## CdCuHgInS₄ (I-4, tetragonal)
r2SCAN+rVV10 results
atomic volume: 23.0 Å³ per atom

## AsF₂LiMoO₄ (P2₁2₁2, orthorhombic)
r2SCAN+rVV10 results
atomic volume: 12.1 Å³ per atom

## TaNiGa (Pnma)
r²SCAN results
atomic volume: 14.0 Å³ per atom

## LaMgP₂ (P2₁/c, monoclinic)
r²SCAN results
atomic volume: 24.0 Å³ per atom

## Au₃Ga₄LiS₈ (Pmc2₁, orthorhombic)
r2SCANh results
atomic volume: 22.0 Å³ per atom

## CuH₄Na₃ (I-42m, tetragonal)
HSE06 results
atomic volume: 13.5 Å³ per atom

## KSSeTe₂Tl₃ (P2₁, monoclinic)
optB86b-vdW results
atomic volume: 30.4 Å³ per atom

## Na₃Pd₁₀Se₁₂Tl (Amm2, orthorhombic)
HSE06 results
atomic volume: 24.0 Å³ per atom

## ordered In₀.₅Ga₂.₅S₄ (Cc, monoclinic)
r2SCAN+rVV10 results
atomic volume: 22.7 Å³ per atom

## rhodium phosphate (RhPO₄) (Cmcm, orthorhombic)
r²SCAN results
atomic volume: 10.6 Å³ per atom

## BeNaP (P-6m2, hexagonal)
r2SCAN+rVV10 results
atomic volume: 17.2 Å³ per atom

## In₆O₁₂W (R-3, rhombohedral)
r²SCAN results
atomic volume: 16.0 Å³ per atom

## Al₇CoCu₂ (I4/mmm, tetragonal)
r²SCAN results
atomic volume: 14.8 Å³ per atom

## sulfur dioxide (SO₂) (Imm2, orthorhombic)
HSE06+D3 results
atomic volume: 19.2 Å³ per atom
measured: SO2 (Aea2): volume = 18.45 Å³/atom (143 K, diffraction)

## Ni₂O₇Pr₂ (Fd-3m, cubic)
r²SCAN results
atomic volume: 11.9 Å³ per atom

## Ge₂Ir₄P₁₀Yb (C2/m, monoclinic)
r²SCAN results
atomic volume: 16.0 Å³ per atom

## In3Br4 (Pm-3m)
r2SCAN+rVV10 results
atomic volume: 33.5 Å³ per atom

## Br₆Sb₂Sc₆Se (P-31m, trigonal)
r²SCAN results
atomic volume: 26.9 Å³ per atom

## Li5Ca2Mg5C6P6 (P3m1)
r²SCAN results
atomic volume: 16.6 Å³ per atom

## Ga₅Se₈ (F-43m, cubic)
r2SCAN+rVV10 results
atomic volume: 22.3 Å³ per atom

## GaGeSe (P63mc)
r2SCAN+rVV10 results
atomic volume: 24.1 Å³ per atom

## Tb3Pd4As4 (Immm)
r²SCAN results
atomic volume: 18.8 Å³ per atom

## As₂Cd₂Mg (I4₁/acd, tetragonal)
r2SCAN+rVV10 results
atomic volume: 24.7 Å³ per atom

## F₃RbSn (Pnma, orthorhombic)
r²SCAN results
atomic volume: 20.1 Å³ per atom
measured: F3RbSn (P21/c): volume = 20.64 Å³/atom (296 K, diffraction)

## InNi₄Pa₅ (P4/m, tetragonal)
r²SCAN results
atomic volume: 19.3 Å³ per atom

## ordered In₀.₅Al₀.₅Sb (P-4m2, tetragonal)
r2SCAN+rVV10 results
atomic volume: 31.8 Å³ per atom

## As₂Ge₂S₇ (P-1, triclinic)
r²SCAN results
atomic volume: 28.4 Å³ per atom

## Ca₄F₈N₉Na₃ (C2/m, monoclinic)
r2SCANh results
atomic volume: 14.1 Å³ per atom

## C₄TaZr₃ (Cmmm, orthorhombic)
r²SCAN results
atomic volume: 12.5 Å³ per atom

## Cs₂GeTe₃ (P-1, triclinic)
HSE06 results
atomic volume: 48.3 Å³ per atom

## BaGa2Si2As2 (R-3m)
r2SCAN+rVV10 results
atomic volume: 23.8 Å³ per atom

## HfNiSi (P6₃/mmc, hexagonal), NM calculation
r²SCAN results
atomic volume: 14.9 Å³ per atom